1. zircon-type LuPO4: BEEF-vdW volume 11.9 Å^3/atom; vs experimental value: volume 11.40 Å³/atom (diffraction)
2. W2BiEuO9 (space group Pnma, no. 62): revPBE+D3 volume 14.3 Å^3/atom; vs experimental value: volume 13.99 Å³/atom (293 K, diffraction)
3. Al2NiY (space group Cmcm, no. 63): PBE0 volume 17.6 Å^3/atom
4. trirutile Ta2CoO6: PBE0 volume 11.4 Å^3/atom; vs experimental value: volume 11.43 Å³/atom (diffraction)
5. MnP-type PdGe: vdW-DF2 volume 18.8 Å^3/atom; vs experimental value: volume 15.75 Å³/atom (diffraction)
6. Bi2Ca (space group Cmcm, no. 63): revPBE+D3 volume 29.2 Å^3/atom; vs experimental value: volume 30.82 Å³/atom (diffraction)
7. hexagonal WC (space group P-6m2): PBEsol volume 10.3 Å^3/atom; vs experimental value: volume 10.38 Å³/atom (300 K, diffraction)
8. MnGdO3 (space group Pnma, no. 62): B3LYP volume 12.0 Å^3/atom; vs experimental value: volume 11.59 Å³/atom (diffraction)
9. D03 Fe3Ga (space group Fm-3m): PBE0 volume 12.9 Å^3/atom; vs experimental value: Fe3Ga (Pm-3m): volume 12.45 Å³/atom (diffraction)
10. CaAl4O7 (space group C2/c): revPBE+D3 volume 12.5 Å^3/atom; vs experimental value: volume 12.42 Å³/atom (295 K, diffraction)
11. ZnBaOS (space group Cmcm, no. 63): HSE06 volume 19.6 Å^3/atom; vs experimental value: volume 19.47 Å³/atom (240 K, diffraction)
12. Heusler AlTiCo2: PET-OMATPES (a learned potential that was trained on r2SCAN), at its own relaxed structure and not DFT's volume 12.2 Å^3/atom
13. stannite-type ZnCu2GeSe4: r2SCAN0 volume 21.7 Å^3/atom; vs experimental value: volume 21.73 Å³/atom (diffraction)
14. CdNa2Ge2S6 (space group Cc, no. 9): vdW-DF3-opt2 volume 23.9 Å^3/atom; vs experimental value: volume 23.99 Å³/atom (296 K, diffraction)
15. Mo2FeRbO8 (space group P-3m1, no. 164): r2SCANh volume 17.4 Å^3/atom
16. body-centered cubic Ag3PO4: vdW-DF-cx volume 13.5 Å^3/atom; vs experimental value: volume 13.68 Å³/atom (diffraction)
17. yttrium aluminum garnet (Al5Y3O12): SCAN volume 10.8 Å^3/atom; vs experimental value: volume 10.77 Å³/atom (293 K, diffraction)
18. Mn3B4 (space group Immm, no. 71): r2SCAN0 volume 9.8 Å^3/atom; vs experimental value: volume 8.24 Å³/atom (diffraction)
19. ScNi2 (space group Fd-3m): HSEsol volume 13.1 Å^3/atom; vs experimental value: volume 13.72 Å³/atom (diffraction)
20. Fe2B2O5 (space group P-1, no. 2): optB88-vdW volume 9.7 Å^3/atom
21. MgS (space group F-43m): rVV10 volume 23.0 Å^3/atom; vs experimental value: MgS (Fm-3m): volume 17.61 Å³/atom (diffraction)
22. La3Ni (space group Pnma): revPBE+D3 volume 28.0 Å^3/atom
23. rutile SnO2: MACE-MPA-0 (a learned potential that was trained on PBE), at its own relaxed structure and not DFT's volume 12.5 Å^3/atom; vs experimental value: volume 11.92 Å³/atom (diffraction)
24. Heusler InMnNi2: r2SCANh volume 14.0 Å^3/atom; vs experimental value: volume 13.96 Å³/atom (diffraction)
25. IrAs3 (space group Im-3): PBEsol, at 300 K with vibrations, on the crystal relaxed again in that volume 19.2 Å^3/atom; vs experimental value: volume 18.97 Å³/atom (diffraction)
26. A15 V3Si (space group Pm-3n, no. 223): revPBE+D3 volume 12.2 Å^3/atom; vs experimental value: volume 13.24 Å³/atom (diffraction)
27. cubic GeTe (space group Fm-3m): PBEsol volume 25.8 Å^3/atom; vs experimental value: volume 27.27 Å³/atom (diffraction)
28. KYTe2O6 (space group Pnma, no. 62): vdW-DF3-opt2 volume 17.1 Å^3/atom; vs experimental value: volume 17.39 Å³/atom (298 K, diffraction)
29. NdN (space group Fm-3m): HSE06 volume 17.0 Å^3/atom; vs experimental value: volume 17.08 Å³/atom (diffraction)
30. In2Li2GeS6 (space group Cc, no. 9): r2SCAN volume 23.0 Å^3/atom; vs experimental value: volume 22.29 Å³/atom (296 K, diffraction)
31. chalcopyrite GaAgSe2 (space group I-42d, no. 122): PBE+D3 volume 24.7 Å^3/atom; vs experimental value: volume 24.26 Å³/atom (diffraction)
32. langasite-type TaGa3Sr3Si2O14: r2SCANh volume 13.1 Å^3/atom; vs experimental value: volume 13.15 Å³/atom (diffraction)